GeSe (P4/nmm, No. 129), keeping the GeS lattice by rVV10 => maximum zone-centre phonon frequency ω_max of the modelled cell 114.7 cm-1
YSeF (Pnma, No. 62) by B1WC => calculated band gap 3.4 eV
Ca4N2HI (R-3m, No. 166) by DFT-PBEsol => hole effective mass m_h* harmonically averaged over directions 0.543 m₀, VRH shear modulus G 38.32 GPa, E_Hill 93.31 GPa, elastic stiffness constant C11 131.8 GPa, elastic stiffness constant C12 36.27 GPa
InAl3P3Bi (P3m1, No. 156) by DFT-r2SCAN (remark: without LO-TO splitting) => highest phonon wavenumber at q = 0 (without LO–TO splitting) 439 cm-1
KZn2BO3Cl2 (R32, No. 155) by DFT-r2SCAN => formation energy per atom -2.0 eV per atom
IrPt (Pm-3m) by DFT-PBEsol => mean density of states in a window of roughly ±0.2 eV centred on E_F 1.513 states/eV per atom, average v_F 3.438 10⁵ m/s
lead bismuth telluride Pb3Bi2Te6 (R-3m, No. 166) by DFT (LDA) => frequency of the lowest Γ-point optical mode (negative values denote imaginary frequencies) 23.79 cm-1
B2 RuAl by DFT-PBEsol => elastic stiffness constant C44 137.0 GPa, polycrystalline Poisson's ratio ν (Hill average) 0.278, longitudinal sound velocity v_l (polycrystalline) 6.822 km s⁻¹, polycrystalline transverse sound velocity 3.786 km s⁻¹, Θ_D (elastic) 531.5 K [measured: Poisson's ratio 0.28 (polycrystal, experimental column of Table 8)]
lithium platinum oxide Li2PtO3 (C2/m, No. 12) by BLYP => calculated minimum vertical band gap 2.049 eV [measured: band gap 2.3 eV (UV-visible reflectance)]
kotulskite (PdTe) (P63/mmc, No. 194), (0001) biaxial strain, ε_∥ = +1%, ε_⊥ = 0 by PET-OMat-S (machine-learned potential) (remark: without LO-TO splitting) => highest phonon wavenumber at q = 0 (without LO–TO splitting) 167 cm-1
tantalum tungsten molybdenum nitride Ta2W2MoN5 (P3m1, No. 156), +0.8% uniaxial deformation along [0001] by PBEsol+DMFT => calculated band gap 0.0 eV
SrCuTeF (P4/nmm, No. 129), +2.4% uniaxial deformation along [100] by DFT-PBEsol (remark: without LO-TO splitting) => highest phonon wavenumber at q = 0 (without LO–TO splitting) 267 cm-1
HfCuAg (I4mm) by BEEF-vdW => formation energy per atom 0.0 eV per atom
Mg3YCu4 intermetallic (P4/mmm, No. 123) by OFR2 => mean density of states in a window of roughly ±0.2 eV centred on E_F 0.479 states/eV per atom
fcc Y by DFT-r2SCAN => mean density of states in a window of roughly ±0.4 eV centred on E_F 1.501 states/eV per atom
CdHg3SeTe3 (Amm2, No. 38) by PET-OMat-S+D3(BJ) (machine-learned potential) (remark: without LO-TO splitting) => highest phonon wavenumber at q = 0 (without LO–TO splitting) 160 cm-1
magnesium cadmium zinc oxide Mg2CdZnO4 (Pmmm, No. 47) by DFT-HSE06 => calculated minimum vertical band gap 2.483 eV, hole effective mass m_h* harmonically averaged over directions 0.790 m₀
CuNiCo4 intermetallic (F-43m, No. 216) by DFT-r2SCAN => formation energy per atom 0.2 eV per atom
SnGe3C2 (P3m1), at 2.5 GPa by PET-MAD-S 1.6 (machine-learned potential) => cell volume per atom 16 A^3/atom
CuGaSn (F-43m) by DFT-PBEsol => compression modulus 80 GPa
rubidium barium antimonide RbBaSb (P4/nmm, No. 129) by DFT-PBEsol (remark: doubtful) => average high-frequency dielectric constant 6.018, direction-averaged lattice contribution to the thermal conductivity at 300 K 1.158 W m-1 K-1, lattice contribution to the thermal conductivity normal to the c axis at 300 K 1.276 W m-1 K-1, κ_L along the c axis at 300 K 0.923 W m-1 K-1, directionally averaged lattice thermal conductivity at 300 K without isotope scattering 1.160 W m-1 K-1, directionally averaged long-wavelength refractive index 2.453
Ni8Li3Cu intermetallic (P-3m1, No. 164) by DFT-PBEsol => magnetic moment 0.3 μB per atom
Nb2Ni intermetallic (P63/mmc, No. 194) by SCAN+rVV10 => cell volume per atom 15 A^3/atom
HfSeH2 (Pmn21, No. 31) by DFT-r2SCAN (remark: without LO-TO splitting) => highest phonon wavenumber at q = 0 (without LO–TO splitting) 1433 cm-1